{"formula": "Cr12Ga2Sn", "sg": "I4/m", "xc": "hybrid DFT (HSE06)", "calculated energy band gap [eV]": 0.00}
{"formula": "Zr6Ga2Al", "case": "(10-10)-oriented film, ~13 Å thick, indexed on the ordered crystal's axes, outermost Ga replaced by Zn", "xc": "WC", "calculated energy band gap [eV]": 0.00}
{"formula": "Ta2S", "sg": "P4/nmm", "xc": "HSE06+D3(BJ)", "calculated energy band gap [eV]": 0.00}
{"formula": "In5GaSe3S3", "sg": "Cm", "case": "sheet, 1 layer", "xc": "HSE06+D3", "calculated energy band gap [eV]": 2.44}
{"formula": "Nb2Rh5Pt5", "sg": "C2/m", "xc": "DFT (r2SCAN)", "calculated energy band gap [eV]": 0.00}
{"formula": "Si2CGe(010) surface", "sg": "Cm", "case": "d_slab = 6.6 Å", "xc": "hybrid DFT (HSE06)", "calculated energy band gap [eV]": 0.92}
{"formula": "MgHf2Ni4Al(11-20) surface", "sg": "P-3m1", "case": "d_slab = 10.3 Å", "xc": "hybrid DFT (HSE06)", "calculated energy band gap [eV]": 0.00}
{"formula": "ZrWMoN2", "sg": "Cc", "case": "(010) surface, 10.4 Å film", "xc": "hybrid DFT (HSE06)", "calculated energy band gap [eV]": 0.00}
{"formula": "Sr2CaP2O8", "sg": "R-3m", "xc": "DFT (LDA)", "calculated energy band gap [eV]": 5.38}
{"formula": "InAl2Sb3", "sg": "C2", "case": "(100) surface, 6.7 Å film", "xc": "HSE12", "calculated energy band gap [eV]": 0.84}
{"formula": "TiMo2NbTe8", "sg": "Pmm2", "xc": "hybrid DFT (HSE06)", "calculated energy band gap [eV]": 0.00}
{"formula": "Hf2ZrTaS8", "sg": "C2/m", "case": "two-dimensional (2D) nanosheet, 1 ML", "xc": "HISS+SOC", "calculated energy band gap [eV]": 0.00}
{"formula": "V2GaC MAX phase(10-10) surface", "case": "d_slab = 5.0 Å", "xc": "HISS", "calculated energy band gap [eV]": 0.00}
{"formula": "InAl2N3(010) surface", "sg": "Cc", "case": "d_slab = 14.6 Å", "xc": "hybrid DFT (HSE06)", "calculated energy band gap [eV]": 2.62}
{"formula": "Ca3InO", "sg": "P6_3/mmc", "xc": "DFT (r2SCAN)", "calculated energy band gap [eV]": 0.00}
{"formula": "HfZrSn(10-10) surface", "sg": "P-62m", "case": "d_slab = 20.0 Å", "xc": "hybrid DFT (HSE06)", "calculated energy band gap [eV]": 0.00}
{"formula": "CuGePS", "sg": "R3m", "xc": "DFT-PBEsol", "calculated energy band gap [eV]": 0.00}
{"formula": "Sr2Ni6Sn", "sg": "C2/m", "xc": "DFT (r2SCAN)", "calculated energy band gap [eV]": 0.00}
{"formula": "MgPt2Al", "sg": "I4/mmm", "xc": "hybrid DFT (HSE06)", "calculated energy band gap [eV]": 0.00}
{"formula": "BaPb3", "case": "(0001)-oriented film, about 14 Å thick, with tin in place of the outermost lead", "xc": "HISS", "calculated energy band gap [eV]": 0.00}
{"formula": "CaMg2S3", "sg": "Immm", "case": "(010) surface, 13.5 Å film", "xc": "DFT (LDA)", "calculated energy band gap [eV]": 2.96}
{"formula": "half-Heusler MgPdSb(110) surface", "case": "d_slab = 11.1 Å", "xc": "hybrid DFT (HSE06)", "calculated energy band gap [eV]": 0.00}
{"formula": "ZrTeSe4", "sg": "C2/m", "xc": "HSE06+D3", "calculated energy band gap [eV]": 1.04}
{"formula": "Ba3CaMg(001) surface", "sg": "Cmcm", "case": "d_slab = 6.2 Å", "xc": "DFT-PBEsol", "calculated energy band gap [eV]": 0.00}
{"formula": "KAuS3(001) surface", "sg": "C2/c", "case": "d_slab = 13.8 Å", "xc": "DFT (r2SCAN)", "calculated energy band gap [eV]": 2.09}
{"formula": "NbAs2(100) surface", "sg": "C2/m", "case": "d_slab = 8.1 Å", "experiment": "bulk NbAs2 (C2/m): band gap = 0 eV (a metal, no gap)", "xc": "hybrid DFT (HSE06)", "calculated energy band gap [eV]": 0.00}
{"formula": "Zn2SnGeN4", "sg": "Pmn2_1", "xc": "PBE0", "calculated energy band gap [eV]": 2.63}
{"formula": "Sn2GeTe4", "sg": "C2/m", "xc": "hybrid DFT (HSE06)", "calculated energy band gap [eV]": 0.00}
{"formula": "InRhO3(100) surface", "sg": "Pnma", "case": "d_slab = 8.1 Å", "xc": "HISS", "calculated energy band gap [eV]": 2.60}
{"formula": "Ti3CoSi2(001) surface", "sg": "Pnnm", "case": "d_slab = 11.2 Å", "xc": "DFT-PBEsol", "calculated energy band gap [eV]": 0.00}
{"formula": "CaScSe2(100) surface", "sg": "P4/nmm", "case": "d_slab = 7.9 Å", "xc": "vdW-DF3-opt2", "calculated energy band gap [eV]": 0.00}
{"formula": "NdBr3", "sg": "Cmcm", "xc": "r2SCAN+D3(BJ)", "remark": "doubtful: the cells may be in different spin or electronic states, so their differences needn't come from the stated change", "calculated energy band gap [eV]": 0.88}